HSE06 hybrid DFT gives the (110) surface of ZrAu (P4/mmm) (10.7 Å film) an average DOS within approximately ±0.2 eV of the Fermi level of 0.936 states/eV per atom.
PET-OMat-S (machine-learned potential) predicts that neutral Ca_{i} in Ca5InGa2 (No. 69) (supercell size: 32 atoms, reference: pure elements) has a formation energy of 0.91 eV.
rVV10 gives a sheet of SrS2O6 (R3) (2 layers) an energy of cleavage of 0.13 J/m2.
r2SCAN+rVV10 predicts that Nb_{Bi} (site 2 of 2) in GeBi4Te7 (No. 164) (substituted fraction x = 1/12) has an a of 4.344 Å, a c lattice constant of 24.24 Å, an average distance from the dopant site to its 6 nearest neighbors of 2.895 Å and a relative change in volume per atom of -1.472 %.
EAM (force field) gives FeCo4PdPt5Cu (No. 6) a K_0 of 219 GPa.
DFT (PBEsol) predicts that ZrCoGa2 (No. 63) has an E_form of -0.59 eV atom⁻¹.
r2SCAN meta-GGA gives Zn3As2O8 (No. 2) a V/N of 12.2 Å3/atom. When Zn3As2O8 (P21/c) is measured, the volume is 11.87 Å³/atom (diffraction).
MACE-MPA-0 (machine-learned potential) gives ScCuIn (No. 189) an E_form of -0.36 eV atom⁻¹.